Compound  Space group  System  experiment  Method  Remark  Result
trigonal CsRbWF6  No. 156  -  -  DFT (PBEsol)  -  minimum optical phonon frequency ω_min at the Γ point (imaginary modes negative) 49.64 cm⁻¹
trigonal Nb2Ru4Mo3  No. 164  -  -  DFT (r2SCAN)  -  density of states within about 0.2 eV of the Fermi energy 0.941 states/eV per atom
orthorhombic disilicon dinitride oxide (Si2N2O)  No. 36  under biaxial strain of +4.5% in the (001) plane, other dimensions fixed  -  B1WC  -  theoretical electronic band gap 5.75 eV
SnPtS4  Imma  -  -  PET-MAD-S 1.6 (machine-learned potential)  without LO-TO splitting  top zone-centre optical mode 333 cm⁻¹
Ba2YAgO4  P4/mmm  -  -  hybrid DFT (HSE06)  -  minimum optical phonon frequency ω_min at the Γ point (imaginary modes negative) -44.37 cm⁻¹
BaSrCa2Pt  P4/mmm  -  -  PET-OMat-S (machine-learned potential)  without LO-TO splitting  top zone-centre optical mode 184 cm⁻¹
WNiPt3  Cm  -  -  PET-OMat-S (machine-learned potential)  -  K_0 255 GPa
NbMoCN  R3m  at 10 GPa  -  hybrid DFT (HSE06)  without LO-TO splitting  top zone-centre optical mode 759 cm⁻¹
cubic calcium indate (CaIn2O4)  No. 227  -  -  SOGGA  -  average ε_∞ 4.048; polarization-averaged long-wavelength refractive index 2.012; birefringence Δn (n_e − n_o) 0.000
orthorhombic Al2B4N3P3  No. 21  [100] axis strained uniaxially by +1.5%  -  hybrid DFT (HSE06)  doubtful: the step to a band edge, which was taken from another method's bands, may not hold here  theoretical electronic band gap 1.15 eV
LaAuMn2  R3m  -  -  hybrid DFT (HSE06)  not the ground state  theoretical electronic band gap 0.00 eV
rhombohedral InGa4As3Sb2  No. 160  -  -  DFT (r2SCAN)  without LO-TO splitting  top zone-centre optical mode 259 cm⁻¹
tetragonal TaW2Mo5  No. 139  -  -  DFT (PBEsol)  without LO-TO splitting  top zone-centre optical mode 257 cm⁻¹
tetragonal K2NaSbO4  No. 82  -  -  DFT (r2SCAN)  -  ΔH_f -1.72 eV atom⁻¹
full-Heusler MnCo2Al  -  -  saturation moment per atom 1.002 μB (polycrystal, 4.2 K, magnetisation at 70 kOe)  vdW-DF2  -  magnetization M 1.00 Bohr magnetons per atom
orthorhombic Ca2CdCuGa6  No. 21  -  -  PBEsol+D3(BJ)  -  volume per atom 18.3 A^3/atom
hexagonal cobalt carbodiimide (CoCN2)  No. 194  ε_biax = -2% in the (0001) plane  -  DFT (r2SCAN)  -  minimum optical phonon frequency ω_min at the Γ point (imaginary modes negative) 81.81 cm⁻¹
orthorhombic bismuth oxysulfide (Bi2O2S)  No. 58  at p = 4 GPa  -  DFT (PBEsol)  -  theoretical electronic band gap 0.75 eV
tetragonal Zr2PdH2  No. 139  -  -  DFT (LDA)  -  volume per atom 12.3 A^3/atom
orthorhombic HfTi2In  No. 47  -  -  DFT (PBEsol)  -  a-axis length 3.096 angstrom; length of lattice vector b 3.803 angstrom; c 6.364 angstrom; density ρ 8.622 g/cm^3; avg. NN distance r_NN 2.919 angstrom
orthorhombic GeSi4C  No. 44  -  -  SCAN  -  theoretical electronic band gap 0.00 eV
tetragonal aluminum thiophosphate (AlPS4)  No. 82  ε_biax = +1.5% in the (001) plane  unstrained AlPS4 (P222): volume 23.99 Å³/atom (diffraction)  rSCAN  -  volume per atom 22.9 A^3/atom
monoclinic Sr2GeS4  No. 11  -  -  RS-DDH  -  theoretical minimum direct band gap 4.019 eV
tetragonal Na2TlPSe4  No. 121  at p = 4 GPa  -  hybrid DFT (HSE06)  -  theoretical electronic band gap 2.67 eV
orthorhombic lanthanum gallate  No. 62  applied [001]–[010] shear of +4.5%  -  DFT (PBEsol)  -  total energy per atom referenced to zero strain 6.992 meV per atom; shear stress τ 4.227 GPa
hexagonal AuAlS2  No. 194  -  -  r2SCAN+D4  -  CBM effective mass 0.31 m_e
InBi  P4/nmm  +2.4% biaxial strain in the (001) plane, other dimensions held  -  hybrid DFT (HSE06)  -  minimum optical phonon frequency ω_min at the Γ point (imaginary modes negative) 38.65 cm⁻¹
tetragonal platinum(II) sulfide (PtS)  No. 131  ε = +2% along [100], all other strain components zero  unstrained PtS (P42/mmc): optical gap 0.8 eV (298 K)  TASK  -  theoretical minimum direct band gap 0.870 eV
monoclinic MoWGe2Si2  No. 12  -  -  DFT (PBEsol)  without LO-TO splitting  top zone-centre optical mode 386 cm⁻¹
monoclinic CsBe2Cl5  No. 5  -  -  DFT (PBEsol)  -  theoretical electronic band gap 5.93 eV
MgTiAg4  Cmmm  -  -  DFT (PBEsol)  -  minimum optical phonon frequency ω_min at the Γ point (imaginary modes negative) 18.11 cm⁻¹
trigonal Ag2Al7  No. 162  -  -  hybrid DFT (HSE06)  -  theoretical electronic band gap 0.00 eV